DFT results

## ZnPdF₆ [#14]
r2SCAN+rVV10 results
mean atomic volume: 12.5 Å3/atom
expt.: ZnPdF6 (R-3): volume = 12.10 Å³/atom (diffraction)

## BaYbTe₄ [#125]
PBE results
mean atomic volume: 34.6 Å3/atom

## Li₃NdBi₂ [#164]
r2SCAN results
mean atomic volume: 23.7 Å3/atom
expt.: volume = 23.26 Å³/atom (200 K, diffraction)

## Mg₃NiO₄ [#221]
r2SCAN+U results
mean atomic volume: 9.3 Å3/atom

## ZrBe5 [P6/mmm]
r2SCAN results
mean atomic volume: 10.4 Å3/atom

## LuIr₃Ge₂ [#191]
PBE results
mean atomic volume: 17.2 Å3/atom

## rubidium hexafluorophosphate [#148]
r2SCAN+rVV10 results
mean atomic volume: 13.5 Å3/atom

## La₂Pt₂SiAs [#164]
r2SCAN results
mean atomic volume: 22.5 Å3/atom

## HfGeO4 [I41/a]
PBE results
mean atomic volume: 10.6 Å3/atom
expt.: volume = 10.34 Å³/atom (diffraction)

## iron orthogermanate [#227]
r2SCAN results
mean atomic volume: 10.5 Å3/atom
expt.: volume = 10.63 Å³/atom (diffraction)

## Cs2ThF6 [C2/m]
PBEsol results
mean atomic volume: 21.1 Å3/atom

## CsBiCdTe3 [Cmcm]
HSE06 results
mean atomic volume: 39.4 Å3/atom

## CoFeO₂(OH)₂ [#26]
r2SCAN+U+rVV10 results
mean atomic volume: 8.5 Å3/atom

## Y₄UIr [#124]
PBE results
mean atomic volume: 27.7 Å3/atom

## CsKMn₂P₂ [#129]
r2SCAN results
mean atomic volume: 25.2 Å3/atom

## Sr5Ca3Si4 [Pm]
r2SCAN results
mean atomic volume: 31.0 Å3/atom

## BaPtP [#198]
r2SCAN results
mean atomic volume: 23.6 Å3/atom

## WMo₂Br₁₂ [#162]
r2SCAN+rVV10 results
mean atomic volume: 28.4 Å3/atom

## Lu₂MnGa₆ [#225]
PBE results
mean atomic volume: 18.1 Å3/atom

## LiAg₂SbS₃ [#9]
r2SCAN+rVV10 results
mean atomic volume: 21.3 Å3/atom

## MgRh3H4 [P4/mmm]
r2SCAN results
mean atomic volume: 8.8 Å3/atom

## ZnGaSbTe [#160]
r2SCAN+rVV10 results
mean atomic volume: 28.3 Å3/atom

## Ba₃Ga₃Al₂Si [#187]
r2SCAN results
mean atomic volume: 28.9 Å3/atom

## Lu₃Ta₂O₉(OH) [#7]
r2SCANh results
mean atomic volume: 11.6 Å3/atom